Within r²SCAN, Y4AuGa12 (#229) is found to have a compression modulus of 84 GPa.
Y2Ni2In (#65) was studied in r²SCAN, where its compression modulus equals 84 GPa.
Within r2SCAN+rVV10, K4MgCl6 (#229) is found to have a compression modulus of 15 GPa.
Within r2SCAN+rVV10, Co2AsTe2 (#194) is found to have a compression modulus of 58 GPa.
LaAgO3 (#62) was studied in r²SCAN, where its compression modulus equals 107 GPa.
CdSiN2 (#33) was studied in r²SCAN, where its compression modulus equals 190 GPa.
Ta2Ru5SiB2 (#127) was studied in r²SCAN, where its compression modulus equals 308 GPa.
Within r2SCAN+rVV10, LuNiGa (#62) is found to have a compression modulus of 114 GPa.
HfTaTc2 (#225) was studied in r²SCAN, where its compression modulus equals 233 GPa.
Within r²SCAN, Ba2FeReO6 (Fm-3m) is found to have a compression modulus of 160 GPa. Experiment gives it a bulk modulus of 152 GPa (powder, 295 K, synchrotron XRD in a diamond anvil cell to about 30 GPa).
Within r2SCAN+rVV10, AlAsO3 (#62) is found to have a compression modulus of 176 GPa.
Within r²SCAN, La3BiO6 (#63) is found to have a compression modulus of 74 GPa.
perovskite LuNiO3 (#62) was studied in r²SCAN, where its compression modulus equals 208 GPa.
Within r²SCAN, BaCaAg (P21/c) is found to have a compression modulus of 20 GPa.
Ba2TeF2 (P-3m1) was studied in r²SCAN, where its compression modulus equals 40 GPa.
Within r²SCAN, Ga5As3Se3 (Pmm2) is found to have a compression modulus of 51 GPa.
YHf3N4 (#65) was studied in GGA-PBEsol, where its compression modulus equals 254 GPa.
TlPb3Se4 (#65) was studied in r2SCAN+rVV10, where its compression modulus equals 51 GPa.
Within r2SCAN+rVV10, LiSi2N3 (Cmc21) is found to have a compression modulus of 171 GPa.
BiMg2O4 (Fd-3m) was studied in r²SCAN, where its compression modulus equals 134 GPa.
Pt2Al (#51) was studied in r²SCAN, where its compression modulus equals 228 GPa.
Within r2SCAN+rVV10, CsKAg2Te2 (#164) is found to have a compression modulus of 28 GPa.
Li2CdSnS4 (#82) was studied in r²SCAN, where its compression modulus equals 39 GPa.
Within r²SCAN, Sc6Sb5Se (#12) is found to have a compression modulus of 72 GPa.
Sc6Ni2Sn (#71) was studied in r²SCAN, where its compression modulus equals 79 GPa.
Within r²SCAN, HfTiZnN (#63) is found to have a compression modulus of 169 GPa.
Mn3SiN (#140) was studied in r²SCAN, where its compression modulus equals 105 GPa.
rhombohedral BiFeO3 (#161) was studied in r2SCAN+U, where its compression modulus equals 112 GPa. When it is measured, the bulk modulus is 100 GPa (powder, synchrotron XRD in a diamond anvil cell at room temperature).
Within r2SCAN+rVV10, monoclinic perovskite BiScO3 is found to have a compression modulus of 103 GPa.
BaPdS2 (#63) was studied in r2SCAN+rVV10, where its compression modulus equals 49 GPa.
Within r2SCAN+rVV10, YFe2Si2 (I4/mmm) is found to have a compression modulus of 132 GPa.
Within r²SCAN, CdBeSe2 (I-42d) is found to have a compression modulus of 64 GPa.